DyMn2Ge2 (I4/mmm): calculated and measured properties

### Lattice constant a
| source | value | notes |
|---|---|---|
| PBEsol | 3.904 Å | calculated |
| experiment | 3.98 Å | ThCr2Si2 type, powder, X-ray diffraction |
| experiment | 3.992 Å | polycrystal, 300 K, powder X-ray diffraction |

### Lattice constant c
| source | value | notes |
|---|---|---|
| PBEsol | 10.59 Å | calculated |
| experiment | 10.837 Å | ThCr2Si2 type, powder, X-ray diffraction |
| experiment | 10.858 Å | polycrystal, 300 K, powder X-ray diffraction |